Crystal & Space group & Case & Method & Remark & Result & experimental value \\
\hline
In$_{2}$GaAlP$_{4}$ & Amm2 & - & PBE & - & highest Γ-point phonon frequency of the simulation cell 398.9 cm^-1; enthalpy of mixing ΔH$_{mix}$ from the Amm2 end members Ga$_{3}$AlP$_{4}$ and In$_{3}$AlP$_{4}$ 7.515 meV per atom & - \\
Nb$_{6}$AsP$_{5}$ & Imm2 & (010) face, 15.0-Å-thick slab & PBEsol & - & surface energy γ 2.9 J m-2 & - \\
TiWSi4 & F222 & neutral Si vacancy (next to 5 Si, 3 Ti and 2 W), 36-atom cell, from the pure elements & r2SCAN & - & defect formation energy 1.4 eV & - \\
BiSbTe$_{3}$ & - & silicon dopant on a bismuth site in a sheet, x_Si = 12.5% & HSE06 & - & valence band maximum below the vacuum level 5.4 eV & - \\
ScAu$_{3}$ & P6$_{3}$/mmc & (0001) face, 4.8-Å-thick slab & PBEsol & doubtful: it includes the strain energy of another functional's geometry & surface energy γ 1.2 J m-2 & - \\
AuCuSn$_{2}$ & P$\bar{6}$m2 & neutral vacant gold site, 32 atoms per supercell, pure elements as reference & PBE & - & defect formation energy 0.8 eV & - \\
InBi & F$\bar{4}$3m & (110) face, 9.7-Å-thick slab & PW91 & doubtful: it includes the strain energy of another functional's geometry & surface energy γ 0.3 J m-2 & - \\
ordered Zr$_{0.5}$Ti$_{0.5}$N & P4/mmm & (110) face, 4.4-Å-thick slab & vdW-DF & - & calculated band gap 0.0 eV & - \\
MgAl4 & P-1 & (010) surface, 14.1 Å film & LDA & - & E$_{vac}$ − E$_{F}$ 3.9 eV & - \\
CoNiSi$_{4}$ & R$\bar{3}$m & - & r2SCAN & doubtful: it includes the strain energy of another functional's geometry & ΔH$_{f}$ -0.4 eV atom⁻¹ & - \\
wurtzite ZnTe & P6$_{3}$mc & - & PBEsol & - & length of lattice vector a 4.280 angstrom; lattice parameter c 7.047 angstrom; density ρ 5.732 g/cm³; average nearest-neighbor distance ⟨d$_{NN}$⟩ 2.627 angstrom; smallest interatomic separation 2.627 angstrom & a = 4.31, c = 7.09 Å (wurtzite, 298 K); ZnTe (F-43m): density = 5.72 g/cm³ \\
wurtzite AlP & P63mc & (10-10) surface, 13.5 Å film & MS2 & - & valence band maximum below the vacuum level 6.0 eV & - \\
Hf$_{2}$Zr$_{2}$S$_{4}$TeSe$_{3}$ & P1 & - & LDA & - & ΔH$_{f}$ -1.1 eV atom⁻¹ & - \\
ordered InP$_{0.5}$As$_{0.5}$ & R3m & - & PBEsol & - & ΔH$_{f}$ -0.2 eV atom⁻¹ & - \\
TiSiC2 & Cm & P substituting for C (site 8 of 8), 1 in 24 & LDA & - & calculated widest band gap in the vicinity of the Fermi level 0.439 eV; calculated highest occupied to lowest unoccupied eigenvalue gap 0.000 eV & - \\
W2S3Se & Cm & sheet, 2 layers & r2SCAN & doubtful & electron affinity (EA) 3.6 eV & - \\
MgSnN$_{2}$ & P3m1 & - & PBEsol & doubtful: it includes the strain energy of another functional's geometry & ΔH$_{f}$ -0.3 eV atom⁻¹ & - \\
TaWTe4 & P-6m2 & neutral W interstitial, 24-atom cell, from the pure elements & PBEsol & doubtful: it includes the strain energy of another functional's geometry & defect formation energy 2.3 eV & - \\
Ba2SrTi3O9 & Amm2 & N substituting for O (site 3 of 5), 11.1% N & PBEsol & - & net spin magnetization integrated over the cell 1 Bohr magnetons; highest spin magnetic moment among all atomic sites 0.497 Bohr magnetons & - \\
Be$_{2}$Al$_{3}$GaO$_{8}$ & Pm & silicon dopant on an aluminum site (site 2 of 3), substituted fraction x = 1/9 & RPBE & doubtful: it includes the strain energy of another functional's geometry & substitution energy 2.7 eV & - \\
pyrite-type PtSb$_{2}$ & - & - & MACE-MPA-0 (machine-learned potential) & - & volume per atom 23 Å3/atom & volume = 22.28 Å³/atom (diffraction) \\
FeCoC2O6 & R-3 & Ga substituting for Co, 1 in 4 & LDA & - & substitution energy -1.8 eV & - \\
K$_{2}$PtC$_{2}$ & - & (11$\bar{2}$0)-oriented film, thickness ≈ 10 Å, indices referred to the ordered cell & LDA & - & calculated band gap 0.6 eV & - \\
Co$_{2}$Ir$_{7}$Ag$_{2}$Cu & Pm & - & PBEsol & - & volume per atom 14 Å3/atom & - \\